Simulation summary

With SevenNet-l3i5 (machine-learned potential), we obtain for hexagonal WN [P-6m2] (remark: without LO-TO splitting) a maximum zone-center phonon frequency (no LO-TO splitting) of 260 cm-1. With PET-OMat-S (machine-learned potential), we obtain for Ni3Pd [Pmm2] (remark: without LO-TO splitting) a maximum zone-center phonon frequency (no LO-TO splitting) of 268 cm-1. Calculations on Au6InSn [P4/mmm] with GGA-PBEsol (remark: without LO-TO splitting) yield a maximum zone-center phonon frequency (no LO-TO splitting) of 153 cm-1. With Stillinger-Weber (force field), we obtain for a sheet of W2MoTe6 (remark: without LO-TO splitting) a maximum zone-center phonon frequency (no LO-TO splitting) of 306 cm-1. With GGA-PBEsol, we obtain for InAl2AsBi2 [Cm] (using the InAl2AsSb2 cell parameters) (remark: without LO-TO splitting) a maximum zone-center phonon frequency (no LO-TO splitting) of 356 cm-1. With MACE-MPA-0 (machine-learned potential), we obtain for ErNbC2 [R-3m] (remark: without LO-TO splitting) a maximum zone-center phonon frequency (no LO-TO splitting) of 564 cm-1. With GGA-PBEsol, we obtain for GaLiS2 [P-3m1] ((0001) in-plane biaxial strain of +1.5%) (remark: without LO-TO splitting) a maximum zone-center phonon frequency (no LO-TO splitting) of 366 cm-1. Calculations on sulvanite-type TaCu3S4 [P-43m] (using the Cu3TaSe4 cell parameters) with GGA-PBEsol (remark: without LO-TO splitting) yield a maximum zone-center phonon frequency (no LO-TO splitting) of 417 cm-1. As measured, TaCu3S4 (P-43m) has a highest zone-centre phonon of 413 cm⁻¹ (nanostructure, Raman). With EAM (force field), we obtain for PdAl2 [Fm-3m] (remark: without LO-TO splitting) a maximum zone-center phonon frequency (no LO-TO splitting) of 210 cm-1. Calculations on antifluorite PbMg2 (uniaxial strain ε = -3% along [001]) with EAM (force field) (remark: without LO-TO splitting) yield a maximum zone-center phonon frequency (no LO-TO splitting) of 167 cm-1. Calculations on AlGaCo [F-43m] with r²SCAN (remark: without LO-TO splitting) yield a maximum zone-center phonon frequency (no LO-TO splitting) of 298 cm-1. With CHGNet 0.3.0 (machine-learned potential), we obtain for Zr2HfSiO8 [Pmm2] (remark: without LO-TO splitting) a maximum zone-center phonon frequency (no LO-TO splitting) of 705 cm-1. With MACE-MPA-0 (machine-learned potential), we obtain for MoVB4 [Pmmm] (remark: without LO-TO splitting) a maximum zone-center phonon frequency (no LO-TO splitting) of 906 cm-1. With PET-OMat-S (machine-learned potential), we obtain for AlCoTa2 [Pmmm] (remark: without LO-TO splitting) a maximum zone-center phonon frequency (no LO-TO splitting) of 346 cm-1. Calculations on AlSc3N4 [I4/mmm] ((001) in-plane biaxial strain of +0.5%) with r²SCAN (remark: without LO-TO splitting) yield a maximum zone-center phonon frequency (no LO-TO splitting) of 621 cm-1. With EAM (force field), we obtain for Pd8CoFe3 [P2/m] (remark: without LO-TO splitting) a maximum zone-center phonon frequency (no LO-TO splitting) of 237 cm-1. With GGA-PBEsol, we obtain for alpha-NaH2N [Fddd] (uniaxial strain ε = +1.5% along [001]) (remark: without LO-TO splitting) a maximum zone-center phonon frequency (no LO-TO splitting) of 3352 cm-1. In experiments on unstrained NaH2N (Fddd), the highest zone-centre phonon is 3261 cm⁻¹ (powder, 295 K, Raman spectroscopy). With GGA-PBEsol, we obtain for Zn2SSe [P3m1] (remark: without LO-TO splitting) a maximum zone-center phonon frequency (no LO-TO splitting) of 331 cm-1. With GGA-PBEsol, we obtain for wurtzite AlAs ((0001) in-plane biaxial strain of -1.5%) (remark: without LO-TO splitting) a maximum zone-center phonon frequency (no LO-TO splitting) of 364 cm-1. Measurements on unstrained AlAs (zinc blende, F-43m) find a highest zone-centre phonon of 363 cm⁻¹ (Raman). Calculations on H2CdO2 [P-3m1] (uniaxial strain ε = -1.5% along [0001]) with r²SCAN+D3(BJ)-ATM (remark: without LO-TO splitting) yield a maximum zone-center phonon frequency (no LO-TO splitting) of 3779 cm-1. Measurements on unstrained H2CdO2 (P-3m1) find a highest zone-centre phonon of 3607 cm⁻¹ (powder, infrared absorption). With DFT-LDA, we obtain for wurtzite InSb (uniaxial strain ε = +0.75% along [1-100]) (remark: without LO-TO splitting) a maximum zone-center phonon frequency (no LO-TO splitting) of 186 cm-1. As measured, unstrained InSb (zincblende, F-43m) has a highest zone-centre phonon of 179.6 cm⁻¹ (300 K, polarized micro-Raman). With GGA-PBEsol, we obtain for Li5NCl2 [R-3m] (under 12 GPa pressure) (remark: without LO-TO splitting) a maximum zone-center phonon frequency (no LO-TO splitting) of 792 cm-1. Calculations on a sheet of Bi2SnTe4 with GGA-PBEsol (remark: without LO-TO splitting) yield a maximum zone-center phonon frequency (no LO-TO splitting) of 144 cm-1. Calculations on MoTa [Pm-3m] with EAM (force field) (remark: without LO-TO splitting) yield a maximum zone-center phonon frequency (no LO-TO splitting) of 174 cm-1. Calculations on 4H-SiC (under 4 GPa pressure) with GGA-PBEsol (remark: without LO-TO splitting) yield a maximum zone-center phonon frequency (no LO-TO splitting) of 923 cm-1. In experiments on SiC (3-layer polytype, F-43m) at ambient pressure, the highest zone-centre phonon is 795 cm⁻¹ (Raman). Calculations on Ir3CoHf4Sb4 [P-43m] with GGA-PBEsol (remark: without LO-TO splitting) yield a maximum zone-center phonon frequency (no LO-TO splitting) of 225 cm-1. With PET-OMAD-S (machine-learned potential), we obtain for beta-tridymite SiO2 [P6_3/mmc] (uniaxial strain ε = +0.8% along [0001]) (remark: without LO-TO splitting) a maximum zone-center phonon frequency (no LO-TO splitting) of 1221 cm-1. Measurements on unstrained SiO2 (P42/mnm) find a highest zone-centre phonon of 966.2 cm⁻¹ (Raman). With PET-OMAD-S (machine-learned potential), we obtain for SnSi3C4 [P3m1] (remark: without LO-TO splitting) a maximum zone-center phonon frequency (no LO-TO splitting) of 883 cm-1. Calculations on GeTaCSn [P3m1] with GGA-PBE (remark: without LO-TO splitting) yield a maximum zone-center phonon frequency (no LO-TO splitting) of 648 cm-1. Calculations on Pb2CGe [R3m] with SevenNet-l3i5 (machine-learned potential) (remark: without LO-TO splitting) yield a maximum zone-center phonon frequency (no LO-TO splitting) of 631 cm-1. Calculations on Sn2SeH2 [C2/m] with DFT-LDA (remark: without LO-TO splitting) yield a maximum zone-center phonon frequency (no LO-TO splitting) of 1248 cm-1. With GFN1-xTB (tight binding), we obtain for SnSi4Ge5 [I-4m2] ((001) in-plane biaxial strain of -1.2%) (remark: without LO-TO splitting) a maximum zone-center phonon frequency (no LO-TO splitting) of 352 cm-1.